DFT results

Within r²SCAN+rVV10, EuMg$_{2}$Sb$_{2}$ (europium magnesium antimonide) (P-3m1) (remark: the magnetic order is undecided) is found to have a largest atomic magnetic moment of 6.92 Bohr magnetons, a magnetisation μ$_{0M}$ of 0.00 T and an energy gain of the FM state over the most stable alternative spin configuration of 0.0 meV per magnetic atom. Measurements on it find a saturation moment per atom of 1.4 μB (trigonal CaAl2Si2-type, single crystal, in a saturating field, 1.8 K, isothermal magnetization up to 5.5 T).

Within r²SCAN, intermetallic MnCuZn (P-3m1) is found to have a magnetization M of 1.31 μ_B/atom.

Cs$_{2}$BiCl$_{6}$ (cesium bismuth chloride) (Fm-3m) was studied in r²SCAN+U, where its theoretical energy gap equals 0.00 eV.

Within GGA-PBE, cesium tellurite (P321) is found to have a theoretical E$_{g}$^dir of 3.72 eV.

intermetallic GdAgAu (Imm2) was studied in r²SCAN, where its average volume per atom equals 22.0 Å³/atom.

K$_{2}$NaTlF$_{6}$ (potassium sodium thallium fluoride) (Fm-3m) was studied in HSE, where its ΔH$_{f}$ equals -2.51 eV/atom.

Within DD-r²SCANH with spin-orbit coupling, CaIn$_{4}$Cl$_{6}$ (calcium indium chloride) (P4/mnc) is found to have a theoretical energy gap of 2.94 eV.

Br4 I2 Pd1 Rb2 (I4/mmm) was studied in HSE, where its theoretical energy gap equals 0.61 eV.

Ni$_{2}$FeSe$_{4}$ (nickel iron selenide) (C2/m) was studied in r²SCAN, where its theoretical energy gap equals 0.00 eV. Experiment gives it a band gap of 0 eV (metallic, no gap).

Ge1 K2 Se3 (P-1) was studied in r²SCAN+rVV10, where its D$_{calc}$ equals 3.49 g/cm3, its energy relative to the most stable decomposition products equals -10 meV/atom and its energy of cohesion equals 3.34 eV/atom. In experiments on it, the density is 3.48 g/cm³ (triclinic, directly measured density).

Th3NbInSn4 (Cmcm) was studied in r²SCAN, where its D$_{calc}$ equals 9.51 g/cm3, its energy of cohesion equals 4.92 eV/atom and its electronic DOS g(E$_{F}$) equals 0.542 per eV per atom.

bismuth antimonide (Pnma) (NM calculation) was studied in r²SCAN+D4, where its D$_{calc}$ equals 8.29 g/cm3 and its electronic DOS g(E$_{F}$) equals 0.033 per eV per atom. Experimentally, BiSb (R-3m) has a density of 8.392 g/cm³ (284.15 K, specific gravity of Bi-Sb alloy).